Task: estimate the r²SCAN result for GdZnPO in R-3m.
Answer: bulk modulus 106 GPa

Task: estimate the r²SCAN result for BaPtCl<sub>4</sub> in P4<sub>2</sub>/mmc.
Answer: volume 32.1 Å³/atom

Q: What does PBEsol, at 300 K with vibrations give for alpha-CsCl?
A: The volume at 300 K with vibrations by PBEsol is 35.31 Å³ per atom.
In the lab, it shows a volume of 35.04 Å³/atom (diffraction).

Q: What does r2SCAN+rVV10 give for KOsO<sub>2</sub>F<sub>2</sub> in C222<sub>1</sub>?
A: The mean altermagnetic splitting is 0.221 eV and the lead of the best altermagnetic order over the best other is 0.2 meV per magnetic atom.

Task: estimate the r2SCAN+rVV10 result for K<sub>2</sub>ZnSi<sub>5</sub>S<sub>12</sub> in P1.
Answer: volume 22.4 Å³/atom

Task: estimate the r²SCAN result for Li2LuAsS in P3m1.
Answer: bulk modulus 56 GPa

Q: What does r2SCAN+D4 give for H<sub>2</sub>PO<sub>2</sub>Cl in P1?
A: The magnetic moment is 0.00 μB/atom.

Q: What does r²SCAN give for RbGa11O17 in P63/mmc?
A: The density is 5.35 g/cm³ and the cohesive energy is 4.86 eV/atom.

Task: estimate the r²SCAN result for famatinite Cu3SbS4 in I-42m.
Answer: formation energy -0.31 eV/atom
As measured, it has a formation enthalpy of -248 kJ/mol (powder, 298 K, EMF).

Task: estimate the PBE result for rock-salt ZnTe in Fm-3m.
Answer: formation energy -0.17 eV/atom
In the lab, ZnTe (F-43m) shows a formation enthalpy of -119.2 kJ/mol (experimental value from handbooks).

Q: What does r2SCAN+U give for Mn<sub>5</sub>O<sub>2</sub>(BO<sub>3</sub>)<sub>2</sub> in C2?
A: The formation energy is -2.15 eV/atom.

Q: What does r2SCAN+rVV10 give for Cs<sub>2</sub>AgICl<sub>6</sub> in I4/mmm?
A: The calculated band gap is 0.83 eV.